First-principles data

At the PBE0@PBE level, InLaO₄Sr (I4mm) shows a calculated E_gap of 5.04 eV. According to PBE, GeMg₂O₆Sn (R3) (+2% uniaxial strain along [11-20]) has a calculated E_gap of 2.90 eV. According to PBEsol, HgSeTeZn (R3m) (on the lattice of CdZnSeTe) has a calculated E_gap of 0.00 eV. According to PBE, Ba₂OS (P4/mmm) has a calculated E_gap of 1.59 eV. At the SCAN level, Gd₂O₂Se (P3̄m1) (+0.75% uniaxial strain along [0001]) shows a calculated E_gap of 2.07 eV. Experimentally, unstrained Gd2O2Se (P-3m1) has a band gap of 3.6 eV (powder). At the PBEsol level, NiPd (P6̄m2) (+1.5% biaxial strain in the (10-10) plane) shows a calculated E_gap of 0.00 eV. At the rev-vdW-DF2 level, PtSe₂Te₂V (P3m1) (on the lattice of TaPtSe2Te2) shows a calculated E_gap of 0.00 eV. According to PBEsol, C₅Mo₆ (C2/m) (+3% uniaxial strain along [100]) has a calculated E_gap of 0.00 eV. According to r2SCAN+D3(BJ), In8Se7S (Pm) has a calculated E_gap of 0.88 eV. According to B3LYP, Ba₂CsI₂P (P6̄m2) (+1.12% shear strain between [0001] and [11-20]) has a calculated E_gap of 2.16 eV. According to PW91, AgCu₂Sb (P3m1) has a calculated E_gap of 0.00 eV. At the PBEsol level, MgSiN2 (R-3m) shows a calculated E_gap of 4.09 eV. Measurements on MgSiN2 (wurtzite-type superstructure, orthorhombic, Pna21) find a band gap of 5.6 eV (powder, X-ray absorption and emission spectroscopy). According to PBE+D3(BJ), Mg8S5Se3 (P3m1) has a calculated E_gap of 2.73 eV. At the HSEsol level, InN (F4̄3m) shows a calculated E_gap of 0.34 eV. As measured, it has a band gap of 0.61 eV (zincblende, direct). At the HSE06@PBE level, CdMg₃S₈Zn₄ (Pm) shows a calculated E_gap of 3.23 eV. According to revPBE, paraelectric LiNbO₃ (R3̄c) has a calculated E_gap of 2.61 eV. In experiments on LiNbO3 (R3c), the optical gap is 3.8 eV (single crystal, onset of fundamental absorption, approximate).